DFT results

Compound & Space group & System & observed & Functional & Result \\
\hline
monoclinic HfO2 & P21/c & -3% biaxial strain in the (001) plane & HfO2 (P21/c): a = 5.116, b = 5.172, c = 5.295 Å (on the paper's own axes); unstrained HfO2 (monoclinic, baddeleyite type, P21/c): density 10.108 g/cm³ (298 K, X-ray density) & PBEsol & a-axis length 4.946 angstrom; unit-cell edge length b 5.019 angstrom; unit-cell edge length c 5.418 angstrom; volumetric mass density 10.52 g/cm^3; avg. NN distance r$_{NN}$ 2.031 angstrom; minimum distance from Hf to its nearest neighbors 1.994 angstrom \\
TiTaW$_2$Mo$_4$ & R$\bar{3}$m, no. 166 & - & - & PBEsol & a-axis length 4.454 angstrom; unit-cell edge length c 21.83 angstrom; volumetric mass density 13.02 g/cm^3; avg. NN distance r$_{NN}$ 2.712 angstrom \\
PbSnAs2 & R3m & - & - & PBE+D3(BJ) & a-axis length 4.177 angstrom; unit-cell edge length c 26.80 angstrom; volumetric mass density 5.852 g/cm^3; avg. NN distance r$_{NN}$ 2.668 angstrom; minimum distance from Pb to its nearest neighbors 2.790 angstrom; maximum first-shell Pb–neighbour separation r$_{max}$ 2.790 angstrom \\
Ga$_5$P$_2$As$_2$Sb & Cm, no. 8 & under biaxial strain of +2% in the (001) plane & - & PBEsol & a-axis length 13.52 angstrom; unit-cell edge length b 4.082 angstrom; unit-cell edge length c 9.789 angstrom; volumetric mass density 4.883 g/cm^3; avg. NN distance r$_{NN}$ 2.421 angstrom; minimum distance from P to its nearest neighbors 2.364 angstrom \\
Nb$_4$C$_2$PS & P$\bar{6}$m2, no. 187 & under biaxial strain of +2.4% in the (0001) plane & - & PBE & a-axis length 3.382 angstrom; unit-cell edge length c 11.39 angstrom; volumetric mass density 6.751 g/cm^3; avg. NN distance r$_{NN}$ 2.332 angstrom; minimum distance from S to its nearest neighbors 2.641 angstrom; maximum first-shell S–neighbour separation r$_{max}$ 2.641 angstrom \\
Ruddlesden-Popper Ba2SnO4 & I4/mmm & -2.4% biaxial strain in the (001) plane & Ba2SnO4 (I4/mmm): density 6.4 g/cm³ (nanostructure, experimental, nanocrystalline powder, hydrostatic in toluene); unstrained Ba2SnO4 (K2MgF4 type, I4/mmm): a = 4.14, c = 13.295 Å & PBE & a-axis length 4.109 angstrom; unit-cell edge length c 13.64 angstrom; volumetric mass density 6.594 g/cm^3; avg. NN distance r$_{NN}$ 2.257 angstrom; minimum distance from Sn to its nearest neighbors 2.054 angstrom; maximum first-shell Sn–neighbour separation r$_{max}$ 2.114 angstrom \\
Ag$_6$InSn & Pmm2, no. 25 & under biaxial strain of +1% in the (100) plane & - & r2SCAN & a-axis length 2.991 angstrom; unit-cell edge length b 9.588 angstrom; unit-cell edge length c 5.408 angstrom; volumetric mass density 9.430 g/cm^3; avg. NN distance r$_{NN}$ 2.908 angstrom; minimum distance from Ag to its nearest neighbors 2.869 angstrom \\
Sc2SnHfO6 & R-3 & at 3 GPa & - & r2SCAN & a-axis length 5.620 angstrom; unit-cell edge length c 15.04 angstrom; volumetric mass density 5.849 g/cm^3; avg. NN distance r$_{NN}$ 2.073 angstrom; ⟨d⟩ from the Sn site to its 6 NNs 2.467 angstrom \\
ScInO3 & R32 & at 6 GPa & - & PBEsol & a-axis length 5.354 angstrom; unit-cell edge length c 14.22 angstrom; volumetric mass density 5.864 g/cm^3; avg. NN distance r$_{NN}$ 2.071 angstrom; minimum distance from Sc to its nearest neighbors 2.045 angstrom; maximum first-shell Sc–neighbour separation r$_{max}$ 2.162 angstrom \\
In$_4$AlGa$_3$N$_7$P & Pm, no. 6 & - & - & PBE & a-axis length 8.131 angstrom; unit-cell edge length b 3.456 angstrom; unit-cell edge length c 8.346 angstrom; volumetric mass density 5.845 g/cm^3; avg. NN distance r$_{NN}$ 2.044 angstrom; lattice parameter β (conventional cell) 92.92 deg \\
BaPd$_2$CTe & P4mm, no. 99 & - & - & PBEsol & a-axis length 3.912 angstrom; unit-cell edge length c 6.730 angstrom; volumetric mass density 7.898 g/cm^3; avg. NN distance r$_{NN}$ 2.506 angstrom; minimum distance from Pd to its nearest neighbors 2.146 angstrom; maximum first-shell Pd–neighbour separation r$_{max}$ 2.146 angstrom \\
WMo$_3$Se$_8$ & P$\bar{6}$m2, no. 187 & +1% axial strain in the [1$\bar{1}$00] direction & - & PBE+D3(BJ) & a-axis length 3.301 angstrom; unit-cell edge length c 25.45 angstrom; volumetric mass density 7.677 g/cm^3; avg. NN distance r$_{NN}$ 2.528 angstrom; minimum distance from W to its nearest neighbors 2.534 angstrom; maximum first-shell W–neighbour separation r$_{max}$ 2.541 angstrom \\